formula & space group & system & theory & remark & result & measured \\
\hline
SrAl2ZrO6 & P4/mmm, tetragonal & - & SevenNet-l3i5 (machine-learned potential) & - & K_0 188 GPa & - \\
MgGeSn2N4 & C2, monoclinic & +4.5% shear strain between [001] and [010] & DFT-PBE & doubtful & minimum distance from Ge to its nearest neighbors 1.901 Å; longest Ge–neighbour distance in the first coordination sphere 2.251 Å & - \\
Pb3C2Ge & P3m1 & +1.5% biaxial strain in the (0001) plane & LAK & - & electronic DOS in a window of about ±0.2 eV centered on the Fermi energy 0.228 states/eV per atom & - \\
BeBi2TiO6 & P4mm, tetragonal & - & PBE+D3(BJ) & - & hole effective mass m_h* harmonically averaged over directions 0.593 mₑ & - \\
W2Ni2CS & Pmn2_1, orthorhombic & - & DFT-PBE & - & E_form 0.2 eV per atom & - \\
Sr2TiSnO6 & I4/m, tetragonal & - & DFT (LDA) & - & wavenumber of the lowest-lying optical phonon at the Brillouin zone centre (negative if imaginary) -36.71 cm-1; mean high-frequency relative permittivity 4.940; direction-averaged n(0) 2.223; Δn (n_e − n_o) 0.020 & - \\
WReS3Te & P3m1 & - & rev-vdW-DF2 & - & ρ 8.514 g/cc; average nearest-neighbour interatomic distance 2.468 Å; lattice parameter along the a axis 3.199 Å; unit-cell edge length c 13.07 Å; average nearest-neighbor distance at the 6-coordinate Re site 2.588 Å & - \\
beta-Co & - & - & LAK & - & average volume per atom 12 Å3/atom & volume 11.17 Å³/atom (diffraction) \\
Cs2LiGaH4F2 & C2/m, monoclinic & +2% uniaxial strain along [001] & PET-MAD-S 1.6 (machine-learned potential) & - & energy difference ΔE with respect to the unstrained lattice 0.962 meV atom⁻¹; applied uniaxial stress (σ > 0 for tension) 0.903 GPa & - \\
WMoO6 & - & freestanding sheet, -1% biaxial strain in its plane & DFT-r2SCAN & - & effective mass of electrons 0.47 mₑ & - \\
Ta5MoN6 & P-6m2, hexagonal & - & SCAN & - & electronic DOS in a window of about ±0.4 eV centered on the Fermi energy 0.166 states/eV per atom & - \\
CsKCa2As2 & Pmmm, orthorhombic & - & DFT-PBEsol & - & calculated bandgap 0.0 eV & - \\